CsRbSn2I6 in Pmc21; G0W0 with spin-orbit coupling; calculated band gap 1.58 eV; vs observed: Cs0.5Rb0.5SnI3 (alloy, Pnma): band gap = 1.5 eV (film, photoluminescence peak)
La$_{4}$Si$_{2}$TeS in #166, (01$\bar{1}$8) slab; r2SCAN+rVV10; surface energy 0.74 J/m2
TiCu$_{2}$BaS$_{4}$ in #40; r2SCAN+rVV10; net magnetic moment 0.00 μB/atom
Nb$_{2}$TiBa$_{2}$Cs$_{2}$O$_{10}$ in #38; DFT (r2SCAN); shear modulus 33 GPa; Young's modulus 83 GPa
Mo$_{3}$HfC$_{3}$ in #221; DFT (r2SCAN); density 10.02 g/cm³; energy above competing phases 161 meV/atom; cohesive energy 6.84 eV/atom; states at Fermi level 0.45 per eV per atom
K3Li6BaMn2O8 in C2/c; r2SCAN+U; density 3.45 g/cm³; energy above competing phases 48 meV/atom
AuKCsTeCl in #36; DFT (r2SCAN); formation energy -1.35 eV/atom
NaGe$_{30}$MoTe$_{32}$ in #160; hybrid DFT (HSE06); calculated band gap 0.37 eV
Mg$_{2}$Rb$_{2}$BrCl$_{5}$ in #123; hybrid DFT (HSE06); calculated least direct gap 5.41 eV
brownmillerite AlMnCa$_{2}$O$_{5}$; r2SCAN+U; net magnetic moment 0.44 μB/atom
Ir in #225; DFT (r2SCAN); mean surface energy of the equilibrium shape 2.48 J/m²; flatness of the equilibrium shape 1; elongation of the equilibrium shape 1; sphericity of the equilibrium shape 0.91; formation energy of a 5 nm particle 0.372 eV per atom
InZn$_{3}$LiS$_{5}$ in #5, P$_{\mathrm{S}}$ center; r2SCAN+rVV10, against HSE06's band edges; defect's donor level, below the conduction-band bottom 2.06 eV; dopant acceptor level above the valence-band top 1.28 eV; defect's deepest level, from the nearer band edge 1.28 eV